Ba2Fe6O11 (Pnnm): theory against experiment

### Volume
| source | value | notes |
|---|---|---|
| r²SCAN | 13.89 Å³/atom | calculated |
| r2SCAN+U | 14.08 Å³/atom | calculated |
| expt. | 13.97 Å³/atom | diffraction |